Mn4Al11 (space group P-1)
functional: r2SCAN
volume: 14.2 Å³/atom
measured: volume 14.45 Å³/atom (diffraction)

Sc₂MoN₄ (space group P2₁2₁2)
functional: r2SCAN
volume: 11.3 Å³/atom

NbAu4 (space group I4/mmm)
functional: r2SCAN
volume: 17.5 Å³/atom

NaFeO₂ (space group P31c)
functional: r2SCAN
volume: 16.1 Å³/atom
measured: NaFeO2 (Pna21): volume 13.60 Å³/atom (diffraction)

FeCo₂Be₂Si (space group P-3m1)
functional: r2SCAN
volume: 9.3 Å³/atom

CuTi₂O₅ (space group C2/c)
functional: r²SCAN+U
volume: 10.6 Å³/atom

MnTiO3 (space group R3c)
functional: r²SCAN+U
volume: 10.8 Å³/atom
measured: MnTiO3 (R-3): volume 10.89 Å³/atom (diffraction)

TcNi₂B₂ (space group Pnnm)
functional: r2SCAN
volume: 9.2 Å³/atom

La₂SnO₄ (space group P3₁)
functional: r²SCAN+rVV10
volume: 19.3 Å³/atom

Ti₃Nb₂Mn₅ (space group R-3m)
functional: r2SCAN
volume: 13.7 Å³/atom

AgP (space group C2/m), no spin
functional: r²SCAN+rVV10
volume: 18.3 Å³/atom

AlS (space group P6₃/mmc)
functional: r2SCAN
volume: 22.7 Å³/atom